- NaZnOF (space group P3m1), temperature: 300: Boltzmann equation in PET-MAD (on a structure that the potential relaxed and DFT didn't) MLIP-BTE mean free path Λ50 at 50% thermal conductivity accumulation at 300 K 16.0 nm
- tetragonal ThZnPN (space group P4/nmm): r2SCAN, of the electrons alone, at long wavelengths optical index n 3.237, birefringence Δn 0.268
- cubic LiIrSb (space group F-43m), wavelength: 633, thickness: 10: PBEsol, from the optical spectrum conduction-electron plasma energy 6.58 eV
- orthorhombic ZrBe (space group Cmcm): r2SCAN meta-GGA volume 16.3 Å^3/atom
- zinc-blende ZnS (space group F-43m): DD-r2SCANH with spin-orbit coupling Eg^dir − Eg (DD-r2SCANH) 0.00 eV
- chlorargyrite (silver(I) chloride): r2SCAN meta-GGA magnetic moment per atom 0.00 μ_B/atom
- tetragonal CaMg2Cd2 (space group P4/mbm): DFT (PBE) volume 25.1 Å^3/atom
- cubic sodium tetrathiophosphate (space group I-43m): G0W0 with the Bethe-Salpeter equation (from r2SCAN) calculated G0W0+BSE optical gap 3.92 eV, lowest direct exciton energy (G0W0+BSE) 3.92 eV, S1 exciton binding energy on the G₀W₀ band structure 0.46 eV [experiment: Na3PS4 (P-421c): band gap = 4.05 eV (powder, UV-vis diffuse reflectance)]
- cubic Cr6IrSi (space group Pm-3): r2SCAN meta-GGA calculated E_gap 0.00 eV
- orthorhombic ScZr2Sn (space group Cmcm): r2SCAN meta-GGA crystal density 6.42 g/cc, energy relative to competing phases 62 meV per atom, atomization energy per atom 5.08 eV per atom, DOS(EF) 0.84 per eV per atom
- monoclinic UGeV2O10 (space group C2/c): r2SCAN meta-GGA total (electronic + ionic) dielectric constant 20.8
- tetragonal CaSiP2 (space group I-42d): r2SCAN meta-GGA volume 21.6 Å^3/atom
- monoclinic ordered GaBr1.5Cl0.5 (space group Cm): HSE06 hybrid DFT calculated min. direct gap 3.75 eV
- hexagonal NaBeAs (space group P6_3/mmc): r2SCAN+rVV10 with independent particles and HSE06's gap, where absorption reaches 1 per μm (remark: by direct transitions alone, 0.61 eV above the indirect gap) E(α = 1 μm⁻¹) 2.60 eV
- monoclinic dichlorotrisulfane (space group C2): r2SCAN+rVV10 volume 27.6 Å^3/atom
- trigonal Ga2OSe2 (space group P-3m1): r2SCAN+rVV10, averaged at 300 K average hole effective mass 0.81 mₑ